{"compound": "BeS2", "space_group": "Pa-3", "method": "time-dependent LDA", "main peak of electron energy loss by TDDFT [eV]": 22.1}
{"compound": "Y3Rh", "space_group": "Pnma", "method": "r2SCAN+D4", "resistivity times mean free path, along the worst axis [10⁻¹⁶ Ω m²]": 33.5, "ratio of the highest to the middle plasma frequency": 1.1}
{"compound": "NbS2Cl2", "space_group": "Cmce", "method": "r2SCAN+rVV10", "volume [Å³/atom]": 21.8, "measured": "NbS2Cl2 (C2/m): volume 21.75 Å³/atom (diffraction)"}
{"compound": "InS (indium monosulfide)", "space_group": "P42/m", "system": "element: In", "method": "PBEsol, harmonic", "root-mean-square displacement of In along one axis at 298 K by PBEsol [Å]": 0.137}